Simulation summary

1. B6 Ca1 Co6 Ni6 (R-3m, #166): a learned potential, quasi-harmonic to first order, on a structure that the potential relaxed and DFT didn't average linear thermal expansion coefficient at 300 K (machine-learning potential) 8.0 10⁻⁶/K, MLIP-predicted mean CLTE, 300 K to 1000 K 9.3 10⁻⁶/K, Grüneisen γ (300 K, ML potential) 1.38, α_V K_T (300 K, ML potential) 4.66 MPa/K, MLIP-predicted coefficient of thermal expansion α_a at 300 K 9.0 10⁻⁶/K, linear thermal expansivity parallel to b at T = 300 K (machine-learned force field) 9.0 10⁻⁶/K
2. Cr3Ti2CN4 (R-3m): PET-OMat, quasi-harmonic to first order (on a structure that the potential relaxed and DFT didn't) average linear thermal expansion coefficient at 300 K (machine-learning potential) 3.6 10⁻⁶/K, MLIP-predicted mean CLTE, 300 K to 1000 K 5.0 10⁻⁶/K, Grüneisen γ (300 K, ML potential) 0.63, MLIP-predicted coefficient of thermal expansion α_a at 300 K 7.1 10⁻⁶/K, linear thermal expansivity parallel to b at T = 300 K (machine-learned force field) 7.1 10⁻⁶/K, linear thermal expansion coefficient α_c at 300 K calculated with a machine learning interatomic potential -3.3 10⁻⁶/K
3. Eu3 Mg1 O8 Si2 (C2/c, #15): a learned potential, quasi-harmonic to first order, on a structure that the potential relaxed and DFT didn't average linear thermal expansion coefficient at 300 K (machine-learning potential) 11.4 10⁻⁶/K, MLIP-predicted mean CLTE, 300 K to 1000 K 12.7 10⁻⁶/K, Grüneisen γ (300 K, ML potential) 1.59, α_V K_T (300 K, ML potential) 3.81 MPa/K
4. C1 Si3 Ti5 (P6_3/mcm, #193): a learned potential, quasi-harmonic to first order, on a structure that the potential relaxed and DFT didn't average linear thermal expansion coefficient at 300 K (machine-learning potential) 8.9 10⁻⁶/K, Grüneisen γ (300 K, ML potential) 1.67, α_V K_T (300 K, ML potential) 4.19 MPa/K, MLIP-predicted coefficient of thermal expansion α_a at 300 K 4.0 10⁻⁶/K, linear thermal expansivity parallel to b at T = 300 K (machine-learned force field) 4.0 10⁻⁶/K, linear thermal expansion coefficient α_c at 300 K calculated with a machine learning interatomic potential 18.6 10⁻⁶/K
5. Re1 Ta2 Ti1 (Fm-3m, #225): PET-OMAD, quasi-harmonic to first order (on a structure that the potential relaxed and DFT didn't) average linear thermal expansion coefficient at 300 K (machine-learning potential) 6.6 10⁻⁶/K, MLIP-predicted mean CLTE, 300 K to 1000 K 6.8 10⁻⁶/K, Grüneisen γ (300 K, ML potential) 1.60, MLIP-predicted coefficient of thermal expansion α_a at 300 K 6.6 10⁻⁶/K, linear thermal expansivity parallel to b at T = 300 K (machine-learned force field) 6.6 10⁻⁶/K, linear thermal expansion coefficient α_c at 300 K calculated with a machine learning interatomic potential 6.6 10⁻⁶/K
6. Cd1 Se1 (F-43m, #216): a learned potential, quasi-harmonic to first order, on a structure that the potential relaxed and DFT didn't average linear thermal expansion coefficient at 300 K (machine-learning potential) 3.0 10⁻⁶/K, MLIP-predicted mean CLTE, 300 K to 1000 K 3.4 10⁻⁶/K, Grüneisen γ (300 K, ML potential) 0.36, α_V K_T (300 K, ML potential) 0.52 MPa/K, MLIP-predicted coefficient of thermal expansion α_a at 300 K 3.0 10⁻⁶/K, linear thermal expansivity parallel to b at T = 300 K (machine-learned force field) 3.0 10⁻⁶/K [expt.: Cd1 Se1 (P63mc): linear thermal expansion coefficient 3.8 10⁻⁶/K (300 K), linear thermal expansion coefficient 4.13 10⁻⁶/K (in the basal plane, 300 K, handbook value)]
7. As12 Co3 Ru1 (R-3, #148): a learned potential, quasi-harmonic to first order, on a structure that the potential relaxed and DFT didn't average linear thermal expansion coefficient at 300 K (machine-learning potential) 7.1 10⁻⁶/K, MLIP-predicted mean CLTE, 300 K to 1000 K 7.6 10⁻⁶/K, Grüneisen γ (300 K, ML potential) 1.22, α_V K_T (300 K, ML potential) 2.62 MPa/K, MLIP-predicted coefficient of thermal expansion α_a at 300 K 6.9 10⁻⁶/K, linear thermal expansivity parallel to b at T = 300 K (machine-learned force field) 6.9 10⁻⁶/K
8. CaAuAl (Pnma): a learned potential, quasi-harmonic to first order, on a structure that the potential relaxed and DFT didn't average linear thermal expansion coefficient at 300 K (machine-learning potential) 14.7 10⁻⁶/K, MLIP-predicted mean CLTE, 300 K to 1000 K 15.3 10⁻⁶/K, Grüneisen γ (300 K, ML potential) 1.76, α_V K_T (300 K, ML potential) 3.26 MPa/K, MLIP-predicted coefficient of thermal expansion α_a at 300 K 17.2 10⁻⁶/K, linear thermal expansivity parallel to b at T = 300 K (machine-learned force field) 9.7 10⁻⁶/K